Computed values

Calculations on rhombohedral Ti₂Hf₂CN₃ (R3m) with TPSS (remark: doubtful: it includes the strain energy of another functional's geometry) yield a heat of formation of -1.63 eV atom⁻¹.
With PBE, we obtain for a two-dimensional crystal of lead iodide (remark: without LO-TO splitting) a highest Γ-point phonon frequency of 115 cm^-1.
Calculations on alpha-NaH₂N ([001] axis strained by +4.5%, remaining dimensions unchanged) with PBEsol yield a calculated minimum direct energy gap of 1.880 eV.
Calculations on Cd3S2Te (I-4m2) with r²SCAN+D3(BJ) yield a Hill shear modulus of 14.97 GPa, a Hill Young's modulus EH of 41.14 GPa, a second-order elastic constant C11 of 83.15 GPa, a second-order elastic constant C12 of 35.37 GPa and a second-order elastic constant C13 of 48.72 GPa.
With PBE, we obtain for monoclinic VTi₃O₈ (C2/m) a mean atomic volume of 10.5 Å^3/atom.
With vdW-DF-cx, we obtain for SnGeO3 (C2/m) (+1.5% biaxial strain in the (001) plane) a hole eff. mass (directional harmonic avg.) of 0.511 m_e.
With RPBE, we obtain for rhombohedral TaLaP₂I₂ (R3̄m) (remark: doubtful) a N(E) within ~0.2 eV of EF of 0.181 states/eV per atom.
Calculations on hexagonal lead sulfide (P6₃mc) with r²SCAN+rVV10 yield a lowest zone-center optical phonon frequency (negative if imaginary) of 31.91 cm^-1.
With r2SCAN, we obtain for tetragonal silver tetrafluoroaurate (I4/mcm) ((001) plane strained biaxially by -1%) a mean atomic volume of 14.5 Å^3/atom. As measured, unstrained AgAuF4 (I4/mcm) has a volume of 15.12 Å³/atom (diffraction).
Calculations on rhombohedral FeBi₂ScO₆ (R3) with PBEsol+U (remark: not the ground state) yield a hole eff. mass (directional harmonic avg.) of 1.607 m_e and a maximum site-projected spin moment of 4.242 Bohr magnetons.
Calculations on monoclinic SnMo₂TiS₈ (C2/m) with PBE yield a N(E) within ~0.4 eV of EF of 0.463 states/eV per atom.
With optB88-vdW, we obtain for rutile SnO2 (P42/mnm) (+0.8% uniaxial strain along [001]) a mean atomic volume of 13.0 Å^3/atom. Experiment gives unstrained SnO2 (P42/mnm) a volume of 11.92 Å³/atom (diffraction).
Calculations on tetragonal Ti₂La₃N₃O₄ (I4̄m2) with PBEsol yield a hole eff. mass (directional harmonic avg.) of 0.569 m_e.
With PET-OMAD-S (machine-learned potential), we obtain for hexagonal SbTe (P6₃/mmc) (initialized in the NiAs-type phase) a relative energy E_rel (reference: P3̄m1 structure) of 180.2 meV atom⁻¹.
With HSE06@PBE, we obtain for monoclinic Pt₃GeO₄ (Cm) (remark: doubtful: the step to a band edge, which was taken from another method's bands, may not hold here) a calculated band gap of 0.57 eV.
Calculations on rock-salt cadmium sulfide (Fm3̄m) (NaCl-type starting structure) with GW (G₀W₀@PBE) yield a calculated band gap of 0.91 eV. When CdS (hexagonal) is measured, the band gap is 2.5 eV (direct, bulk).
Calculations on tetragonal PdCo₄Mn₅ (P4/m) with MACE-MPA-0 (machine-learned potential) yield a Hill shear modulus of 85.21 GPa, a Hill Young's modulus EH of 218.8 GPa, a second-order elastic constant C11 of 284.2 GPa, a second-order elastic constant C12 of 92.00 GPa, a second-order elastic constant C13 of 132.2 GPa and a second-order elastic constant C33 of 236.4 GPa.
With PBE, we obtain for monoclinic CuLi₂TeS₃I (Cm) ((010) plane strained biaxially by -1%) an E_strain of 1.172 meV atom⁻¹.
With optB88-vdW, we obtain for wurtzite Si₀.₅Ge₀.₅ a Hill shear modulus of 55.82 GPa, a Hill Young's modulus EH of 132.9 GPa and a relative energy E_rel (reference: Pmm2 structure) of 20.82 meV atom⁻¹.
With Tersoff (force field), we obtain for trigonal ordered Ge₀.₇₅Si₀.₂₅ (P3m1) (+2.4% [11̄00] uniaxial strain) a mean atomic volume of 22.3 Å^3/atom.
With PBE, we obtain for Ba2TiSnO6 (Fm-3m) (+0.75% biaxial strain in the (110) plane) a static dielectric constant κ of 40.8.
With PBE, we obtain for hexagonal MoSeTe (P6₃mc) ((0001) plane strained biaxially by +1.5%) a calculated minimum direct energy gap of 1.095 eV.
Calculations on trigonal magnesium tin nitride (P3m1) (at the lattice parameters of MgGeN₂) with PBE yield a calculated minimum direct energy gap of 0.221 eV. In experiments on unstrained MgSnN2 (alloy, Fm-3m), the band gap is 2.3 eV.
Calculations on cubic double perovskite strontium zinc tungstate (4 GPa) with PET-OMat-S (machine-learned potential) yield a lowest zone-center optical phonon frequency (negative if imaginary) of -142.2 cm^-1.
With PBE, we obtain for ideal beta-cristobalite silica ([001] axis strained by +3.6%, remaining dimensions unchanged) a me* of 0.95 m_e. In the lab, SiO2 (amorphous) shows an electron mass of 0.5 m_e (film, tunnelling effective mass, thermally grown thin oxide, Fowler-Nordheim tunnelling).
Calculations on orthorhombic Co₂CS (Pmn2₁) with PET-OMat-S (machine-learned potential) yield a lowest zone-center optical phonon frequency (negative if imaginary) of 121.0 cm^-1.
Calculations on trigonal Ga₃AlCu₄O₈ (P3̄m1) ((0001) plane strained biaxially by -2.4%) with PBE yield a mean atomic volume of 10.7 Å^3/atom.
Calculations on ScTiCu2 (P4/mmm) with r2SCAN yield a N(E) within ~0.2 eV of EF of 0.854 states/eV per atom, a mean Fermi velocity ⟨vF⟩ of 2.982 10⁵ m/s, a spin polarization near the Fermi level of 25.72 % and a maximum site-projected spin moment of 0.473 Bohr magnetons.
Calculations on cubic germanium nitride (I4̄3d) with HSE06@PBE yield a calculated minimum direct energy gap of 2.888 eV.
With r2SCAN, we obtain for orthorhombic Ti₂ZrBa₃O₉ (Pmm2) ((001) plane strained biaxially by +2.4%) a mean atomic volume of 14.1 Å^3/atom.
With PBE+U, we obtain for monoclinic Nb₂CoYO₈ (P2/c) a mean atomic volume of 12.3 Å^3/atom.
Calculations on rhombohedral magnesium silicon nitride (R3̄m) with r2SCAN (remark: doubtful: it includes the strain energy of another functional's geometry) yield a relative energy E_rel (reference: Pna21 structure) of 292.7 meV atom⁻¹.